First-principles data

| formula | symmetry | system | functional | remark | result | measured |
|---|---|---|---|---|---|---|
| ZnSiN2 | P3m1 | - | LDA | - | mh* (harmonic average over directions) 0.733 m0 | - |
| MgHf2O5 | Cmcm | -0.5% biaxial strain in the (010) plane | PBEsol | - | electron effective mass 0.49 m0 | - |
| BiSbI6 | - | sheet | LDA | - | electron affinity (EA) 4.15 eV | - |
| HfO2 | P3_121, no. 152 | - | PBE | - | calculated band gap 4.52 eV | HfO2 (monoclinic, P21/c): band gap = 5.8 eV |
| HfWMo2N4 | P2/m, no. 10 | - | PBE | - | average DOS within approximately ±0.2 eV of the Fermi level 0.452 states/eV per atom | - |
| SnSi2 | I-4m2, no. 119 | (110)-plane biaxial strain: +1.6% | PBEsol | - | atomic volume 24.9 Å^3/atom | - |
| Pb2OFCl | Cmme, no. 67 | (001)-plane biaxial strain: +0.8% | PBE | - | E_strain 0.460 meV per atom; ⟨σ∥⟩ (tension positive) 0.525 GPa | - |
| Ba3P6N8O6 | P-3, no. 147 | - | PBEsol | - | cell parameter a 7.409 Å; c lattice constant 6.318 Å; density 4.456 g/cc; average nearest-neighbor distance ⟨dNN⟩ 1.732 Å; d_min(P–first shell) 1.537 Å; distance from P to its farthest first-shell neighbor 1.730 Å | a = 7.402, c = 6.314 Å (297 K, diffraction) |
| diamond cubic Si | Fd-3m, no. 227 | - | BLYP | - | atomic volume 21.8 Å^3/atom | volume = 20.02 Å³/atom (298 K, diffraction) |
| InGaSSe | Pm | +1.5% uniaxial strain along [100] | PBE+D3(BJ) | - | electron effective mass 0.11 m0 | - |
| K4BeP2 | R-3m, no. 166 | - | PBEsol | - | density 1.721 g/cc; average nearest-neighbor distance ⟨dNN⟩ 2.720 Å; cell parameter a 5.513 Å; c lattice constant 25.01 Å; Be-site bond length averaged over the 2 nearest neighbours 1.990 Å | a = 5.588, c = 25.132 Å (diffraction) |
| ordered CdSn0.5Si0.5O3 | R3, no. 146 | (10-10)-plane biaxial strain: -3.6% | AM05 | - | electron effective mass 0.22 m0 | - |
| BaAl2ZrO6 | P4/mmm, no. 123 | under 10 GPa | rigid-ion Morse (force field) | - | atomic volume 10.1 Å^3/atom | - |
| CrF3 | R-3c, no. 167 | - | r2SCAN | doubtful | electron effective mass 1.89 m0 | - |
| GeWO5 | Amm2, no. 38 | - | PBEsol | - | atomic volume 12.4 Å^3/atom | - |
| InGa | Pm-3m | - | PBE | - | average DOS within approximately ±0.2 eV of the Fermi level 0.450 states/eV per atom; mean magnitude of the group velocity on the Fermi surface 13.42 10⁵ m/s | - |